Calculations on Na3LiI4 in P-43m with GGA-PBEsol yield a calculated Eg of 3.73 eV.

With PBE+D3(BJ), we obtain for Tl4Ga4S3Se5 in P3m1, no. 156 (+1% biaxial strain in the (0001) plane) an out-of-plane strain ε⊥ for the (0001) orientation of -0.884 %.

With GGA-PBEsol, we obtain for CsLaS2 in R-3m, no. 166 an a-axis lattice constant of 4.283 Å, a c-axis lattice parameter of 23.77 Å, a theoretical density of 4.431 g/cc, an average nearest-neighbor distance of 3.041 Å, a minimum first-shell coordination distance d_min of Cs of 3.492 Å and a longest Cs bond length in the first coordination shell of 3.492 Å. As measured, it has a = 4.306, c = 24.08 Å (α-NaFeO2 type, X-ray diffraction).

With HSEsol, we obtain for zirconium titanate (ZrTiO4) in I-4m2, no. 119 (-3% uniaxial strain along [001]) a calculated Eg of 3.46 eV. When unstrained ZrTiO4 (alloy, Pbcn) is measured, the band gap is 3.65 eV (diffuse reflectance at room temperature).

Calculations on AlB5N6 in P-6m2, no. 187 with PBE+D3(BJ) yield an average electron effective mass of 0.70 m₀.

Calculations on AgIn5Te8 in C2, no. 5 (at 1 GPa) with GGA-PBEsol (remark: doubtful: the gap is so narrow that the bands may be crossed or inverted) yield a calculated Eg of 0.11 eV. In the lab, AgIn5Te8 (alloy, I-42m) at ambient pressure shows a band gap of 0.99 eV (UV-vis absorption).

Calculations on Ce2RuAlO6 in P4/mmm, no. 123 with MACE-MPA-0 (machine-learned potential) (remark: without LO-TO splitting) yield a highest optical phonon frequency at Γ of 800 cm^-1.

Calculations on Zn5STe4 in R3m, no. 160 with PET-MAD-S 1.6 (machine-learned potential) yield a wavenumber of the lowest-lying optical phonon at the Brillouin zone centre (negative if imaginary) of 32.59 cm^-1.

With PET-MAD-S 1.6 (machine-learned potential), we obtain for η-Hf3N2 in R-3m a formation energy from the elements of -1.58 eV/atom.

With PET-OMat-S (machine-learned potential), we obtain for Al3InN4 in Cm, no. 8 (-1.5% uniaxial strain along [010]) a mean atomic volume of 11.8 Å³/atom.

Calculations on Rb2Mg2SbBi in P4mm, no. 99 (+2% uniaxial strain along [001]) with GGA-PBE yield a calculated Eg of 0.59 eV.

With GGA-PBE, we obtain for MgZnO2 in Pmn21, no. 31 (+1.6% biaxial strain in the (001) plane, other dimensions held) a wavenumber of the lowest-lying optical phonon at the Brillouin zone centre (negative if imaginary) of 113.8 cm^-1, a mean high-frequency relative permittivity of 3.775 and a n∞ (orientational average) of 1.943.

Calculations on Zr2TiC in P63/mmc (+0.8% biaxial strain in the (0001) plane) with PET-OMat-S (machine-learned potential) yield an energy difference ΔE with respect to the unstrained lattice of 1.959 meV/atom and an average in-plane stress (tensile positive) of 2.296 GPa.

With PET-OMat-S (machine-learned potential), we obtain for Ni3Cu4 in C2/m, no. 12 an incompressibility of 171 GPa.

Calculations on MoCoZn2 in P4/mmm, no. 123 (+4.5% shear strain between [001] and [110]) with GGA-PBE yield an average DOS within approximately ±0.2 eV of the Fermi level of 1.094 states/eV per atom, an avg. Fermi velocity vF of 2.579 10⁵ m/s, a near-EF spin polarization of -57.13 %, a maximum site-projected spin moment of 1.595 μ_B, an energy difference ΔE with respect to the unstrained lattice of 8.014 meV/atom and a σ_shear of 4.215 GPa.

With DFT-LDA, we obtain for Cr3MnSi4 in R3 an average DOS within approximately ±0.2 eV of the Fermi level of 1.087 states/eV per atom and a near-EF spin polarization of 4.34 %.

Calculations on Mg2HgS2Se in P3m1 with GGA-PBEsol yield a theoretical density of 4.409 g/cc, an average nearest-neighbor distance of 2.497 Å, an a-axis lattice constant of 4.120 Å, a c-axis lattice parameter of 10.05 Å and an avg. NN distance at the Mg site (4 neighbors) of 2.488 Å.

With GFN1-xTB (tight binding), we obtain for zinc-blende gallium mononitride (+1.6% uniaxial strain along [001]) an energy difference ΔE with respect to the unstrained lattice of 1.038 meV/atom and a σ (uniaxial, tension positive) of 1.611 GPa.

Calculations on GaS in P-6m2 (on the lattice of GaSe) with PBE+D3(BJ) (remark: without LO-TO splitting) yield a highest optical phonon frequency at Γ of 323 cm^-1. In experiments on unstrained GaS (layered hexagonal, P63/mmc), the highest zone-centre phonon is 359 cm⁻¹ (Raman spectroscopy).

Calculations on antifluorite dimagnesium stannide in Fm-3m, no. 225 with GGA-PBEsol yield a mean atomic volume of 25.7 Å³/atom. As measured, it has a volume of 25.73 Å³/atom (diffraction).

With GW (G₀W₀@LDA), we obtain for CsPbI3 in Pm-3m a calculated minimum direct band gap of 1.937 eV.

With rev-vdW-DF2, we obtain for beta-stannous selenide (+1% biaxial strain in the (010) plane) a mean atomic volume of 27.3 Å³/atom. In experiments on unstrained SnSe (Fm-3m), the volume is 27.27 Å³/atom (diffraction).

With PET-OMat-S (machine-learned potential), we obtain for MnWB2 in Amm2, no. 38 a mean atomic volume of 9.5 Å³/atom.

With LAK, we obtain for AgH4GaO4 in P2/m, no. 10 a harmonic mean of the directional hole effective masses of 2.622 m₀.